DFT results

* rutile CoF2, biaxially strained by -3.6% in the (001) plane, cell otherwise fixed: r2SCAN+rVV10 calculated minimum direct energy gap 1.649 eV
* W3MoO12 (space group I4mm, No. 107): revPBE calculated minimum direct energy gap 0.434 eV
* Ge8Se3Te5 (space group Cm), +1.5% biaxial strain in the (001) plane: DFT-LDA calculated minimum direct energy gap 0.474 eV
* GaAl2BN4 (space group Pmm2), at 8 GPa: DFT-LDA calculated minimum direct energy gap 2.052 eV
* GeSiO4 (space group Ima2, No. 46), at a pressure of 6 GPa: HSE06@PBE calculated minimum direct energy gap 6.045 eV
* Zn3SeTe2 (space group P63mc, No. 186): PBE0@PBE calculated minimum direct energy gap 2.047 eV
* TiSiO4 (space group F-43m), at 3 GPa: DFT (PBE) calculated minimum direct energy gap 4.520 eV
* Ti2Si3C5 (space group R3m), +2.4% biaxial strain in the (0001) plane, other dimensions held: DFT (PBEsol) calculated minimum direct energy gap 1.139 eV
* B1 InN, uniaxially strained by +1.5% along [001]: SCAN calculated minimum direct energy gap 1.117 eV [expt.: unstrained InN (P63mc): band gap = 0.7 eV (photoluminescence)]
* Ga6P5As (space group P3m1, No. 156), biaxial ε∥ = +2%, (0001) plane: r2SCAN meta-GGA calculated minimum direct energy gap 0.997 eV
* TiO2-II (space group Pbcn), -0.5% uniaxial strain along [001]: GFN1-xTB (tight binding) calculated minimum direct energy gap 2.041 eV [expt.: unstrained TiO2 (anatase, I41/amd): smallest direct gap = 3.5 eV]
* GaZnInO4 (space group R3m, No. 160): r2SCAN meta-GGA calculated minimum direct energy gap 1.750 eV [expt.: GaZnInO4 (R-3m): band gap = 3.5 eV (single crystal)]